According to HSE06@PBE, a sheet of rhombohedral Cd$_2$AsPSe$_6$ (R3) (4 ML) has a theoretical VBM–CBM gap of 1.71 eV.

According to PBEsol, a (010) film of ordered Mg$_{0.5}$Zn$_{0.5}$O (~11 Å slab cut parallel to {10-10} of the hexagonal parent structure, with Cu occupying the outermost Mg sites) has a theoretical VBM–CBM gap of 0.00 eV.

At the MS2 level, Al2Ga2P3As (Amm2) shows a theoretical VBM–CBM gap of 1.67 eV.

At the r2SCAN level, monoclinic Ga$_2$AsN (Cm) shows a theoretical VBM–CBM gap of 0.81 eV.

Experiment gives bulk In2O3 (bixbyite, Ia-3) a band gap of 2.93 eV. At the PBEsol level, the (0001) surface of In2O3 (P3121) (7.4 Å film) shows a theoretical VBM–CBM gap of 0.79 eV.

According to HSE06, a sheet of SiP has a theoretical VBM–CBM gap of 2.53 eV.

When SnS2 (P-3m1) is measured, the band gap is 2.27 eV (monolayer). At the LDA (VWN) level, a sheet of 2H-SnS$_2$ (4 ML) shows a theoretical VBM–CBM gap of 1.21 eV.

As measured, Mg0.25Zn0.75O (alloy, wurtzite, P63mc) has a band gap of 3.8 eV (film, 300 K, optical absorption). According to PBE, rhombohedral ordered Mg$_{0.25}$Zn$_{0.75}$O (R$\bar{3}$m) has a theoretical VBM–CBM gap of 1.43 eV.

Experimentally, BaTiO3 (P4mm) has a band gap of 3.25 eV. According to PBEsol0, rhombohedral BaTiO$_3$ has a theoretical VBM–CBM gap of 4.75 eV.

When SrTiO3 (Pm-3m) is measured, the band gap is 3.25 eV (perovskite, ellipsometry). At the PBE0 level, cubic SrTiO$_3$ shows a theoretical VBM–CBM gap of 4.09 eV.

Experimentally, bulk TlInS2 (monoclinic layered, C2/c) has a band gap of 2.23 eV (300 K, optical measurements). According to LDA, the (11-20) surface of TlInS2-II (R-3m) (5.8 Å film) has a theoretical VBM–CBM gap of 0.72 eV.

Experiment gives bulk MgF2 (P42/mnm) an optical gap of 11.8 eV (single crystal, approximate one-photon absorption edge). According to HSE06@PBE, rutile MgF$_2$ (001) (4.6-Å-thick slab) has a theoretical VBM–CBM gap of 7.76 eV.

When Si0.5Ge0.5 (alloy, amorphous) is measured, the optical gap is 1.43 eV (film, hydrogenated a-Si,Ge:H, about 50 at.% Ge, magnetron sputtered, Tauc plot). At the HSE06@PBE level, zincblende Si$_{0.5}$Ge$_{0.5}$ (110) (hydrogen-terminated film, 15.9 Å thick) shows a theoretical VBM–CBM gap of 1.50 eV.

In the lab, HfTiO4 (orthorhombic, Pbcn) shows an optical gap of 3.42 eV (nanostructure, nanocrystalline sputtered film, allowed indirect transition, optical transmission). According to HSE03, the (100) surface of HfTiO4 (I-4m2) (7.8 Å film) has a theoretical VBM–CBM gap of 4.24 eV.

At the PBE level, cubic ordered ZnSe$_{0.25}$S$_{0.75}$ (P$\bar{4}$3m) shows a theoretical VBM–CBM gap of 1.73 eV.

According to PBEsol, tetragonal YSc$_4$N$_5$ (001) (I4/m) (6.8-Å-thick slab) (remark: doubtful: the gap is so narrow that the bands may be crossed or inverted) has a theoretical VBM–CBM gap of 0.12 eV.

When bulk CsCl (Pm-3m) is measured, the band gap is 8.3 eV. At the HSE06+D3(BJ) level, rocksalt CsCl (110) (17.5-Å-thick slab) shows a theoretical VBM–CBM gap of 5.32 eV.

In experiments on bulk ThOSe (P4/nmm), the band gap is 1.65 eV (single crystal, single-crystal optical absorption). According to HSE06, tetragonal ThOSe (100) (P4/nmm) (6.0-Å-thick slab) has a theoretical VBM–CBM gap of 2.85 eV.

At the LAK level, monoclinic ordered In$_{0.25}$Ga$_{0.25}$Al$_{0.5}$Sb (010) (Cm) (11.0-Å-thick slab) shows a theoretical VBM–CBM gap of 0.87 eV.

According to HSE06, a sheet of ordered CrICl$_{0.5}$Br$_{1.5}$ has a theoretical VBM–CBM gap of 2.59 eV.

At the PBE level, tetragonal MnFePtNi (P4mm) shows a theoretical VBM–CBM gap of 0.00 eV.

At the LDA level, lacunar spinel Mo$_4$GaSe$_8$ shows a theoretical VBM–CBM gap of 0.00 eV.

According to HSE06, the (001) surface of alpha-cristobalite-like CO2 (P41212) (12.7 Å film) has a theoretical VBM–CBM gap of 7.72 eV.

Experimentally, bulk InP (F-43m) has a band gap of 1.35 eV (300 K). According to HSE06@PBE, the (110) surface of zinc-blende InP (F-43m) (8.3 Å film) has a theoretical VBM–CBM gap of 1.96 eV.

At the optB88-vdW level, trigonal PtNiTe$_2$ (P$\bar{3}$m1) shows a theoretical VBM–CBM gap of 0.00 eV.

According to HSE06, Ba2HfZrO6 (P4/mmm) has a theoretical VBM–CBM gap of 4.83 eV.

When WSSe (P3m1) is measured, the optical gap is 1.84 eV (film, 1 layer, photoluminescence band centre). At the PBE0@PBE level, a sheet of 2H-WSSe (P63mc) (3 layers) shows a theoretical VBM–CBM gap of 1.57 eV.

At the GLLB-SC level, orthorhombic ZnSiN$_2$ (100) (Pna2$_1$) (5.2-Å-thick slab) shows a theoretical VBM–CBM gap of 4.39 eV.

According to PBE+D3(BJ), a sheet of VSnS3Se (Cm) (1 layer) has a theoretical VBM–CBM gap of 0.00 eV.

At the PBEsol level, ZrGeO4 (I41/a) shows a theoretical VBM–CBM gap of 3.83 eV.

According to r2SCAN, orthorhombic Na$_4$CrSO$_8$ (Amm2) has a theoretical VBM–CBM gap of 3.18 eV.

At the HSE06@PBE level, monoclinic SnPtS$_2$Se$_2$ (Pm) shows a theoretical VBM–CBM gap of 0.73 eV.